{"formula": "tetragonal Cu9In2Ge", "sg": "P4/mmm, no. 123", "case": "biaxially strained by -1% in the (110) plane", "xc": "r2SCAN meta-GGA", "theoretical Eg [eV]": 0.00}
{"formula": "cubic LiAg3", "sg": "Pm-3m, no. 221", "case": "using the PtAg3 cell parameters", "xc": "MS-PBEl", "DOS within ~0.2 eV of EF [states/eV per atom]": 0.272, "average Fermi velocity [10⁵ m/s]": 9.960}
{"formula": "monoclinic Pd2PtZn2O8", "sg": "C2/m, no. 12", "xc": "AM05", "remark": "doubtful: it includes the strain energy of another functional's geometry", "formation energy per atom [eV/atom]": -0.69}
{"formula": "monoclinic C6H4N2Se", "sg": "P21/c, no. 14", "case": "P = 3 GPa", "xc": "rVV10", "remark": "doubtful", "harmonic average of the effective mass of holes over crystal directions [m_e]": 3.510}
{"formula": "tetragonal Nb2Co2GaP", "sg": "I-42d, no. 122", "xc": "GGA-PBEsol", "V/N [Å³/atom]": 14.4}
{"formula": "monoclinic FeTa2TeS5", "sg": "Cm, no. 8", "xc": "r²SCAN+rVV10", "mass density [g/cm^3]": 6.319, "mean nearest-neighbour distance [Å]": 2.392, "lattice parameter a [Å]": 12.71, "cell parameter along the b axis [Å]": 3.310, "c [Å]": 9.921, "β (conventional cell) [degrees]": 117.3}
{"formula": "cubic MgZrCo2", "sg": "Fm-3m, no. 225", "xc": "HSE06 hybrid DFT", "DOS within ~0.2 eV of EF [states/eV per atom]": 0.081}
{"formula": "BI3", "sg": "P63/m", "case": "at 8 GPa", "xc": "HSE06+D3", "lattice parameter a [Å]": 6.331, "c [Å]": 6.229, "mass density [g/cm^3]": 6.013, "mean nearest-neighbour distance [Å]": 2.080}
{"formula": "trigonal RuRh", "sg": "P-3m1, no. 164", "xc": "r2SCAN meta-GGA", "V/N [Å³/atom]": 13.7}
{"formula": "rhombohedral GaS", "sg": "R-3m, no. 166", "case": "-1.2% [11-20] uniaxial strain", "xc": "r²SCAN+D3(BJ)", "electron effective mass [m_e]": 0.51}
{"formula": "tetragonal Co4Al3", "sg": "I4/mmm, no. 139", "xc": "r2SCAN meta-GGA", "V/N [Å³/atom]": 12.1}
{"formula": "orthorhombic MnCr6Al6", "sg": "Immm, no. 71", "case": "using the MnCr6Ga6 cell parameters", "xc": "PBEsol+SOC", "remark": "doubtful", "magnetic moment [Bohr magnetons per atom]": 0.30}
{"formula": "monoclinic Ir2Ga5", "sg": "C2/c, no. 15", "xc": "GGA-PBEsol", "bulk modulus K [GPa]": 128}
{"formula": "rhombohedral ZrTeFI", "sg": "R3m, no. 160", "xc": "r²SCAN+D3(BJ)", "C13 [GPa]": 9.74, "C33 [GPa]": 33.91, "C44 [GPa]": 8.41, "ν (Hill average)": 0.289}
{"formula": "monoclinic ordered In0.5Ga0.5Al2NP2", "sg": "Cm, no. 8", "xc": "r2SCAN meta-GGA", "formation energy per atom [eV/atom]": -0.68}
{"formula": "tetragonal Zr2Mn", "sg": "I4/mmm, no. 139", "xc": "MACE-MPA-0 (machine-learned potential)", "remark": "without LO-TO splitting", "highest Γ-point phonon frequency [cm-1]": 169}
{"formula": "orthorhombic W2Ru5Ni", "sg": "Amm2, no. 38", "case": "biaxially strained by +1% in the (001) plane", "xc": "GGA-PBEsol", "DOS within ~0.2 eV of EF [states/eV per atom]": 0.700, "total energy per atom referenced to zero strain [meV/atom]": 5.195, "average in-plane normal stress (+ tensile, − compressive) [GPa]": 6.018}
{"formula": "Ba4Au2BiP", "sg": "Pmmm", "xc": "HSE06 hybrid DFT", "V/N [Å³/atom]": 33.4}
{"formula": "trigonal PbCdS2", "sg": "P3m1, no. 156", "case": "P = 0.5 GPa", "xc": "r2SCAN meta-GGA", "lattice parameter a [Å]": 4.179, "c [Å]": 7.831, "mass density [g/cm^3]": 5.381, "mean nearest-neighbour distance [Å]": 2.608, "shortest S nearest-neighbour distance [Å]": 2.532, "distance from S to its farthest first-shell neighbor [Å]": 2.762}
{"formula": "orthorhombic Co2InAg3Au4", "sg": "Amm2, no. 38", "xc": "r2SCAN meta-GGA", "remark": "not the ground state", "DOS within ~0.2 eV of EF [states/eV per atom]": 0.367, "near-EF spin polarization [%]": -20.15, "highest spin magnetic moment among all atomic sites [Bohr magnetons]": 2.145}
{"formula": "orthorhombic Al3B4N4P3", "sg": "Imm2, no. 44", "xc": "r²SCAN+rVV10", "V/N [Å³/atom]": 10.8}
{"formula": "tetragonal Pb4MnSe4Te", "sg": "I-4, no. 82", "xc": "PET-OMat-S (machine-learned potential)", "frequency of the lowest Γ-point optical mode (negative values denote imaginary frequencies) [cm-1]": 24.86}
{"formula": "Y3AgO", "sg": "P4/mbm", "xc": "PET-OMat-S (machine-learned potential)", "C44 [GPa]": 34.27, "ν (Hill average)": 0.308, "polycrystalline longitudinal sound velocity [km s⁻¹]": 4.490, "speed of sound (shear waves, polycrystal) [km s⁻¹]": 2.364, "Debye temperature (elastic) [K]": 282.8}
{"formula": "rhombohedral Sn3CdO4", "sg": "R-3m, no. 166", "xc": "MS1", "remark": "doubtful: it includes the strain energy of another functional's geometry", "formation energy per atom [eV/atom]": -0.79}
{"formula": "Zr3V2Se10", "sg": "C2/m", "xc": "HSE06+D3(BJ)", "theoretical Eg [eV]": 0.00}
{"formula": "cubic Zr3As4", "sg": "I-43d, no. 220", "xc": "SCAN", "formation energy per atom [eV/atom]": -1.05}
{"formula": "hexagonal LaBr3", "sg": "P63/mmc, no. 194", "xc": "WC", "theoretical minimum direct band gap [eV]": 2.226, "experiment": "LaBr3 (P63/m): optical gap 5.4 eV (10 K, synchrotron luminescence excitation spectra)"}
{"formula": "hexagonal FePdS2", "sg": "P-6m2, no. 187", "case": "uniaxial strain ∥ [0001]: -3%, transverse dimensions constant", "xc": "DFT-LDA", "DOS within ~0.2 eV of EF [states/eV per atom]": 0.773, "average Fermi velocity [10⁵ m/s]": 3.125, "highest spin magnetic moment among all atomic sites [Bohr magnetons]": 0.000, "total energy per atom referenced to zero strain [meV/atom]": 21.83, "uniaxial stress (tension positive) [GPa]": -17.42}
{"formula": "tetragonal CoIrAl2", "sg": "I4/mmm, no. 139", "xc": "revTPSS", "formation energy per atom [eV/atom]": -0.77}
{"formula": "tetragonal Co4Fe3Ni", "sg": "P-4m2, no. 115", "case": "P = 6 GPa", "xc": "GGA-PBEsol", "lattice parameter a [Å]": 3.421, "c [Å]": 7.124, "mass density [g/cm^3]": 9.201, "mean nearest-neighbour distance [Å]": 2.419, "shortest Co nearest-neighbour distance [Å]": 2.419, "distance from Co to its farthest first-shell neighbor [Å]": 2.503}
{"formula": "monoclinic RuRhCo4", "sg": "C2/m, no. 12", "xc": "GGA-PBEsol", "mass density [g/cm^3]": 9.714, "mean nearest-neighbour distance [Å]": 2.448, "lattice parameter a [Å]": 8.292, "cell parameter along the b axis [Å]": 4.505, "c [Å]": 4.954, "β (conventional cell) [degrees]": 125.7}
{"formula": "monoclinic BiNbO4", "sg": "C2/c, no. 15", "xc": "GGA-PBEsol", "V/N [Å³/atom]": 13.0, "experiment": "BiNbO4 (P-1): volume 13.55 Å³/atom (diffraction)"}